Calculated properties

Mn2Cu3 [I4/mmm], +1% uniaxial strain along [100]; PBEsol; cell volume per atom: 12.3 Å³/atom
sulfur [P3_221, No. 154]; PBE+D3(BJ); cell volume per atom: 23.8 Å³/atom; vs observed: S (Fddd): volume 25.76 Å³/atom (298 K, diffraction)
BaBi12Cr4 [Immm, No. 71]; PBE; cell volume per atom: 29.8 Å³/atom
CdHgTe2 [P3m1, No. 156], +1% uniaxial strain along [11-20]; PBEsol; cell volume per atom: 34.5 Å³/atom
palladium monosilicide [Pmmn, No. 59], at 8 GPa; PET-OMAD-S (machine-learned potential); cell volume per atom: 13.4 Å³/atom; vs observed: PdSi (Pnma) at ambient pressure: volume 14.51 Å³/atom (diffraction)
Ge5N8Sn [F-43m, No. 216], -0.8% uniaxial strain along [001]; PET-MAD-S 1.6 (machine-learned potential); cell volume per atom: 10.4 Å³/atom
Cu3Ni [R-3m, No. 166]; MEAM (force field); cell volume per atom: 11.6 Å³/atom
C4PbSi3 [P3m1, No. 156], +0.75% uniaxial strain along [11-20]; MACE-MPA-0 (machine-learned potential); cell volume per atom: 12.5 Å³/atom